Nd3IrO7 (P21/c): theory against experiment

### Volume
| source | value | notes |
|---|---|---|
| r2SCAN meta-GGA | 13.98 Å³/atom | calculated |
| experiment | 13.83 Å³/atom | diffraction |